Computed values

Task: estimate the r²SCAN result for orthorhombic perovskite LuCoO3.
Answer: calculated Eg (direct) 1.16 eV

Task: estimate the r2SCANh result for Na2PtH4 in P4/mmm, tetragonal.
Answer: calculated Eg (direct) 0.96 eV, theoretical density 4.60 g/cm3 and E_hull (compound itself excluded from the hull) -33 meV/atom

Task: estimate the HSE06 result for ordered Cs0.5Li1.5HgS2 in Cmme, orthorhombic.
Answer: calculated Eg (direct) 3.73 eV

Task: estimate the HSE06 result for Cs8I7 in Fm-3m, cubic.
Answer: calculated Eg (direct) 1.25 eV

Task: estimate the HSE06 result for rock-salt CsBr in Fm-3m, cubic.
Answer: calculated Eg (direct) 5.46 eV
Experimentally, CsBr (Pm-3m) has a band gap of 7.3 eV.

Task: estimate the HSE06 result for CsVCl6 in F-43m, cubic.
Answer: calculated Eg (direct) 2.05 eV

Task: estimate the r2SCAN+U result for lepidocrocite (FeO2H) in Cmcm.
Answer: calculated Eg (direct) 2.34 eV

Task: estimate the HSE06 result for NaGaH4 in Cmcm, orthorhombic.
Answer: calculated Eg (direct) 5.81 eV

Task: estimate the HSE06 result for CsAuAs2 in R-3, rhombohedral.
Answer: calculated Eg (direct) 1.29 eV

Task: estimate the r2SCAN+rVV10 result for Cs2OsF6 in P-3m1, trigonal.
Answer: calculated Eg (direct) 0.76 eV

Q: What does r²SCAN give for Sr3TeS2 in P6_3/mmc, hexagonal?
A: The calculated Eg (direct) is 2.51 eV.

Task: estimate the r²SCAN result for Ca2C in Pnma.
Answer: calculated Eg (direct) 1.12 eV